Computed values

| Compound | Space group | System | Method | Remark | Result | measured |
|---|---|---|---|---|---|---|
| Ca2Cs4Cl4IBr3 | Amm2 | ε_[010] = +0.5%, uniaxial | DFT (PBEsol) | - | energy relative to the unstrained cell 0.061 meV/atom; uniaxial stress, positive in tension 0.141 GPa | - |
| YPd2Tl3 | P6/mmm | - | r2SCAN meta-GGA | - | density 11.13 g/cm³; mean distance to the nearest neighbour 2.922 Å; lattice constant a 5.926 Å; lattice constant c 4.490 Å; mean distance from the Tl site to its 8 nearest neighbours 2.893 Å | - |
| TiCaAs2O8 | C2/m | - | HSE06 hybrid DFT | - | mean distance from the Ca site to its 6 nearest neighbours 2.449 Å | - |
| Al5Ni4Ta | P4/mmm | ε_biax = +1.5% in the (001) plane | MACE-MPA-0 (machine-learned potential) | - | energy relative to the unstrained cell 3.475 meV/atom; mean in-plane stress, positive in tension 2.892 GPa | - |
| C10H8As3O6V | C2 | - | HSE06+D3 | doubtful: it relaxed to a cell whose proportions differ from the given one's by over 8% | volume 13.4 Å³/atom | - |
| TaSi5CGe5 | P3m1 | - | DFT (PBEsol) | - | density of states within about 0.4 eV of the Fermi level 0.429 states/eV per atom | - |
| GaAl2CuMn2 | I4/mmm | - | DFT (PBEsol) | - | density of states within about 0.4 eV of the Fermi level 0.455 states/eV per atom; largest spin moment on one atom 2.272 μB | - |
| Sn3W2Se10 | C2/m | - | r2SCAN+rVV10 | - | formation energy -0.34 eV/atom | - |
| MoZnN2 | P-3m1 | - | DFT-LDA | doubtful: it includes the strain energy of another functional's geometry | energy relative to the P63/mmc order 311.3 meV/atom | - |
| Sc2S2Se | Immm | - | r2SCAN meta-GGA | - | formation energy -2.12 eV/atom | - |
| C4H10F4GeS2 | P2_1/c | P = 3 GPa | rVV10 | without LO-TO splitting | highest zone-center phonon frequency 3125 cm-1 | - |
| Al6Te2Se3S | P3m1 | ε_biax = -1% in the (0001) plane | TM | - | mean electron effective mass 0.49 m_e | - |
| SrNiSb2O6 | R3 | - | r2SCANh | - | net magnetic moment 0.20 μB/atom | - |
| Sc3Ga2Al3P8 | Cmm2 | - | HSE06 hybrid DFT | - | calculated band gap 1.68 eV | - |
| TiLi2Ag2S4 | I-42m | ε_[001] = +2%, uniaxial | PET-OMat-S (machine-learned potential) | - | volume 21.5 Å³/atom | - |
| TiPd4Ge3 | I4/mmm | - | DFT (PBEsol) | - | lowest optical phonon at the zone centre (negative if imaginary) -58.27 cm⁻¹ | - |
| Au6CdPb | Pmm2 | - | PET-OMat-S (machine-learned potential) | doubtful: it relaxed to a cell whose proportions differ from the given one's by over 8%; without LO-TO splitting | highest zone-center phonon frequency 130 cm-1 | - |
| C2H3N | P21/c | at 1.5 GPa | r2SCAN+D3(BJ) | doubtful | hole mass (harmonic mean over directions) 3.675 m_e | - |
| ScBi2S4 | R-3m | - | HSE06 hybrid DFT | - | calculated band gap 0.00 eV | - |
| Ni8Fe2Mn | C2/m | ε_[100] = +1.2%, uniaxial | DFT (PBEsol) | - | longest distance from Fe to its first shell of neighbours 2.538 Å; mean transverse strain -0.372 % | - |
| Ga4BPAs4 | Imm2 | ε_biax = +1% in the (100) plane | vdW-DF3-opt2 | - | volume 20.9 Å³/atom | - |
| MoH3F3 | R3m | P = 8 GPa | DFT-LDA | - | calculated band gap 2.38 eV | - |
| Ag3YLa2O6 | C2/m | - | BLYP | - | calculated smallest direct gap 3.259 eV | - |
| L12-ordered Ni3Co | - | - | EAM (force field) | doubtful: the cell is unstable against strain in DFT | longitudinal speed of sound in a polycrystal 5.673 km/s; transverse speed of sound in a polycrystal 2.993 km/s; elastic Debye temperature 448.4 K | - |
| Cu2B2S3Se | Pc | - | r2SCAN meta-GGA | - | hole mass (harmonic mean over directions) 0.519 m_e; energy relative to the C2 order with 50% unlike pairs 3.100 meV/atom | - |
| RbTe | Pbam | +2.4% strain along the [100] axis, no transverse cell relaxation | DFT-LDA | - | hole mass (harmonic mean over directions) 0.564 m_e; energy relative to the unstrained cell 1.705 meV/atom; uniaxial stress, positive in tension 0.614 GPa | - |
| Co7Cr | P4/mmm | - | PBEsol+DMFT | - | largest lasting moment of a d shell in the paramagnet 0.894 μB; largest instantaneous moment of a d shell 2.109 μB; mass enhancement of the quasiparticles 1.885 | - |
| Cu3Au-type Ir3Hf | - | - | HSE06 hybrid DFT | - | volume 15.2 Å³/atom | volume = 15.23 Å³/atom (diffraction) |
| NbNi7 | Fm-3m | - | DFT (PBEsol) | - | volume 11.2 Å³/atom | - |
| Ba3V2O8 | R-3m | +2% biaxial strain in the (0001) plane | r2SCAN meta-GGA | - | volume 16.3 Å³/atom | unstrained Ba3V2O8 (R-3m): volume = 15.79 Å³/atom (diffraction) |
| GaWCl6 | F-43m | - | WC | - | density of states within about 0.2 eV of the Fermi level 0.854 states/eV per atom | - |
| ZrRb2I3Br3 | R-3m | P = 1 GPa | HSE06 hybrid DFT | - | lattice constant a 7.883 Å; lattice constant c 38.09 Å; density 4.290 g/cm³; mean distance to the nearest neighbour 2.958 Å; shortest distance from Rb to its first shell of neighbours 3.709 Å; longest distance from Rb to its first shell of neighbours 4.772 Å | - |